DFT results

[HISS] Co4NiAl5 (space group P4/mmm): theoretical VBM–CBM gap = 0.00 eV
[sX-LDA] MgPbSe2 (space group R3m, #160): theoretical VBM–CBM gap = 0.80 eV
[HSE06 hybrid DFT] InBiS2, (100) film, about 12 Å thick (on the ordered crystal's own axes), with Se for the outermost S: theoretical VBM–CBM gap = 0.00 eV
[HSE12s] RaAg2SnS4 (space group I222), (010) surface, 7.2 Å film: theoretical VBM–CBM gap = 2.85 eV
[HSE06 hybrid DFT] layered perovskite distrontium ruthenate (100), 3.8 Å thick film: theoretical VBM–CBM gap = 0.00 eV
[HSE03] Hf3Cu4Si2 (space group P-62m, #189): theoretical VBM–CBM gap = 0.00 eV
[r2SCAN meta-GGA] Y2Pt6Al (space group C2/m), (001) surface, 18.0 Å film: theoretical VBM–CBM gap = 0.00 eV
[HSE06 hybrid DFT] Zr6Ga2Al (10-10) (space group P-62m, #189), 13.0 Å thick film: theoretical VBM–CBM gap = 0.00 eV
[r²SCAN+D3(BJ)] W3VSe5Te3 (space group Pm): theoretical VBM–CBM gap = 0.00 eV
[HISS] Mg3Pd, (11-20) film, about 12 Å thick, with Au for the outermost Mg: theoretical VBM–CBM gap = 0.00 eV
[HSE06 hybrid DFT] Al2O3 (space group Cmc21), (100) surface, 14.6 Å film: theoretical VBM–CBM gap = 3.61 eV; vs expt.: bulk Al2O3 (alpha (corundum), R-3c): optical gap 8.7 eV (optical absorption)
[HSE06 hybrid DFT] MgHg3S2Te2 (space group Cm, #8) (remark: doubtful: the k-mesh, or the interpolation on it, may be too coarse): theoretical VBM–CBM gap = 0.17 eV
[HISS] Ti3Nb2Ru5 (101) (space group P4/mmm, #123), 9.0 Å thick film: theoretical VBM–CBM gap = 0.00 eV
[HSE06 hybrid DFT] TaNi5 (space group Cmmm, #65): theoretical VBM–CBM gap = 0.00 eV
[r²SCAN+D3(BJ)-ATM] PdSnSe3 (space group P21/m, #11): theoretical VBM–CBM gap = 0.00 eV
[HSE06 hybrid DFT] Ir2NiCu2Al5 (space group Amm2), (010) surface, 8.3 Å film: theoretical VBM–CBM gap = 0.00 eV